First-principles data

At the PBEsol level, the baddeleyite-type NbNO (001) surface (P2<sub>1</sub>/c) (10.2 Å slab) shows a mean distance to the nearest neighbour of 1.947 Å, a distance between the film's outermost nuclei of 9.831 Å and a shortest distance between two atoms of 1.892 Å.
At the SCAN level, Cd<sub>2</sub>SeTe (P-4m2) shows a calculated widest gap near the Fermi level of 0.823 eV and a calculated gap between filled and empty levels of 0.823 eV.
According to PBEsol, Pd<sub>5</sub>PtZnAl (P4/mmm) has a calculated band gap of 0.00 eV.
According to optB88-vdW, SnSiGe<sub>2</sub>O<sub>8</sub> (Immm) has a volume of 9.9 Å³/atom.
According to PBE, the Ni<sub>2</sub>GeSi (010) surface (P2<sub>1</sub>/m) (5.1 Å slab) has a mean distance to the nearest neighbour of 2.279 Å, a distance between the film's outermost nuclei of 3.418 Å and a shortest distance between two atoms of 2.251 Å.
According to PBEsol, CaZn<sub>2</sub>P<sub>2</sub> (P-3m1) has a volume of 18.5 Å³/atom. In the lab, CaZn2P2 (P-3m1) shows a volume of 19.31 Å³/atom (diffraction).
According to RPBE+D3, a Pb-on-In substitution in tetragonal InGaAl2N4 (P-42m) (substitution level 1/4) (remark: doubtful: it includes the strain energy of another functional's geometry) has a substitution energy of 2.63 eV.
At the PBEsol level, Pr2O3 (P-3m1) shows a net moment of 0.80 μB/atom.
According to PET-OMat-S+D3(BJ) (machine-learned potential), a substitutional P impurity (PSe) in selenium (Se) (P3<sub>1</sub>21) (site fraction 1/27) has a substitution energy of 0.57 eV.
At the PBEsol level, a (100) film of SnBi (roughly 9 angstroms thick) shows a work function of 4.30 eV.
At the rigid-ion Morse (force field) level, CaMgGe<sub>4</sub>O<sub>10</sub> (P1) shows a shear modulus (Hill average) of 72.95 GPa, a Young's modulus (Hill average) of 186.5 GPa, a highest zone-centre vibration of the computed cell of 940.4 cm⁻¹, a Poisson's ratio (Hill average) of 0.278, a longitudinal speed of sound in a polycrystal of 7.069 km/s and a transverse speed of sound in a polycrystal of 3.920 km/s.
At the PBE level, the (110) surface of ZrTi3N4 (P4/mmm) (10.8 Å film) (remark: doubtful: it includes the strain energy of another functional's geometry) shows a surface energy of 1.18 J/m2.
At the PBEsol level, As incorporated on the Sb sublattice (AsSb) in aluminum antimonide (AlSb) (F-43m) (site fraction 1/16) shows a substitution energy of -0.48 eV.
According to PBE, Zr<sub>3</sub>SnC<sub>4</sub> (P-43m) has a bulk modulus of 134 GPa.
According to HSEsol, a sheet of Bi5SbSeTe8 has an ionization energy of 5.70 eV.
According to r²SCAN, RbSbO<sub>3</sub> (Pm-3m) has a volume of 13.1 Å³/atom.
According to PBEsol, Zn substituting for Ag in AgAl5 (C2/m) (1 in 6) has a density of states within about 0.4 eV of the Fermi level of 0.371 states/eV per atom.
According to r²SCAN, the GaAlN<sub>2</sub> (11-20) surface (R3m) (7.8 Å slab) has a surface energy of 2.27 J/m2.
At the PBE level, the tetragonal lanthanum dicarbide (001) surface (I4/mmm) (13.1 Å slab) shows a density of states within about 0.2 eV of the Fermi level of 0.347 states/eV per atom.
According to PBE, the CoPtNi (010) surface (Imm2) (5.4 Å slab) (remark: doubtful) has a net moment of 0.67 μB/atom.
According to MACE-MPA-0 (machine-learned potential), a neutral Mo vacancy (VMo) in molybdenum (Mo) (Im-3m) (32-atom cell, μ<sub>i</sub> = μ<sub>i</sub>(pure element)) has a defect formation energy of 2.95 eV. In experiments on Mo (Im-3m), the vacancy formation energy is 3 eV (by positron annihilation).
According to PBE, the (100) surface of TaVO5 (Pmn21) (5.6 Å film) has an electron affinity of 4.81 eV.
At the PBEsol level, Sn<sub>3</sub>GeSi<sub>8</sub> (P1) shows a highest zone-centre vibration of the computed cell of 497.6 cm⁻¹ and an energy of mixing from GeSi2 and SnSi2 in the C2/m structure of 7.456 meV/atom.
According to vdW-DF-cx, Ni<sub>3</sub>Al<sub>4</sub> (C2/m) has a density of states within about 0.2 eV of the Fermi level of 0.505 states/eV per atom.